Computed values

GGA-PBEsol gives Cd1 Mg1 S2 [No. 115] a volume per atom of 23.5 Å³/atom.

r²SCAN predicts that Ti2CO [R-3m] has a volume per atom of 10.0 Å³/atom.

LAK predicts that Sr2PdO3 [Immm] has a volume per atom of 15.7 Å³/atom. Measurements on it find a volume of 15.05 Å³/atom (diffraction).

SCAN gives Al1 B1 N2 [No. 115] a volume per atom of 8.0 Å³/atom.

GGA-PBE predicts that Zn4TeO3 [P-43m] has a volume per atom of 15.7 Å³/atom.

LDA gives Hf3BPb [Pm-3m] a volume per atom of 18.4 Å³/atom.

GGA-PBEsol predicts that HgAl2Te4 [I-4] has a volume per atom of 31.7 Å³/atom.

r²SCAN gives B2 cesium chloride (at 3 GPa) a volume per atom of 31.4 Å³/atom. Experiment gives CsCl (Pm-3m) at ambient pressure a volume of 35.04 Å³/atom (diffraction).

PET-MAD-S 1.6 (machine-learned potential) predicts that cubic aluminum phosphide (-1.2% biaxial strain in the (001) plane) has a volume per atom of 20.3 Å³/atom.

LDA predicts that NiPt3Al4 [Im-3m] has a volume per atom of 13.5 Å³/atom.

r²SCAN predicts that LaAlGe [I41md] has a volume per atom of 23.6 Å³/atom. In experiments on it, the volume is 23.23 Å³/atom (diffraction).

PBE+D3(BJ) predicts that c-boron phosphide has a volume per atom of 11.4 Å³/atom. As measured, BP (F-43m) has a volume of 11.77 Å³/atom (diffraction).

GGA-PBEsol gives AlB2-type NbB2 [P6/mmm] a volume per atom of 9.1 Å³/atom.

r²SCAN predicts that 6H-SiC [P63mc] has a volume per atom of 10.3 Å³/atom. When it is measured, the volume is 10.36 Å³/atom (6-layer polytype, diffraction).

PET-OMat-S (machine-learned potential) predicts that anatase (titanium dioxide) (+1% biaxial strain in the (001) plane) has a volume per atom of 11.8 Å³/atom. Experimentally, unstrained TiO2 (I41/amd) has a volume of 11.36 Å³/atom (diffraction).

GGA-PBE gives SnSiO4 [Cmmm] a volume per atom of 10.2 Å³/atom.

GGA-PBEsol predicts that Ga1 In1 N2 [No. 115] (+1% biaxial strain in the (110) plane) has a volume per atom of 13.4 Å³/atom.

GGA-PBE predicts that ZrNbSi [P3m1] has a volume per atom of 19.5 Å³/atom.

MACE-MPA-0 (machine-learned potential) gives zinc-blende ZnS [No. 216] (+1% uniaxial strain along [110]) a volume per atom of 20.3 Å³/atom. When unstrained ZnS (F-43m) is measured, the volume is 19.84 Å³/atom (diffraction).

LDA predicts that GaAlN2 [R-3m] has a volume per atom of 8.6 Å³/atom.

r²SCAN predicts that A7 antimony (+2% biaxial strain in the (10-10) plane) has a volume per atom of 32.4 Å³/atom. In experiments on unstrained Sb (R-3m), the volume is 30.21 Å³/atom (299 K, diffraction).

r²SCAN gives B1 cesium fluoride (-2% biaxial strain in the (001) plane) a volume per atom of 26.4 Å³/atom. As measured, unstrained CsF (Fm-3m) has a volume of 27.11 Å³/atom (diffraction).

GGA-PBEsol predicts that Rb1 Se2 [No. 139] has a volume per atom of 32.6 Å³/atom.

r²SCAN predicts that AgAl4 [I4/m] has a volume per atom of 16.4 Å³/atom.

GGA-PBE predicts that B4 magnesium selenide (-1% biaxial strain in the (0001) plane) has a volume per atom of 27.2 Å³/atom.

LDA gives α-quartz silica a volume per atom of 12.1 Å³/atom. In the lab, it shows a volume of 13.03 Å³/atom (diffraction).

GGA-PBEsol predicts that hafnium indium carbide MAX phase has a volume per atom of 17.2 Å³/atom.

GGA-PBEsol predicts that Be3 Hg1 S4 [No. 215] has a volume per atom of 16.7 Å³/atom.

GGA-PBEsol predicts that yttrium hexaboride [No. 221] (+4.5% biaxial strain in the (001) plane) has a volume per atom of 10.5 Å³/atom.

GGA-PBEsol gives Al1 C1 Mo1 Ti1 [No. 186] a volume per atom of 13.2 Å³/atom.

GGA-PBE gives Li1 O2 Rh1 [No. 166] a volume per atom of 12.1 Å³/atom.

GGA-PBEsol gives B2 ScAg [No. 221] (at 2.5 GPa) a volume per atom of 18.9 Å³/atom. When ScAg (Pm-3m) at ambient pressure is measured, the volume is 19.86 Å³/atom (diffraction).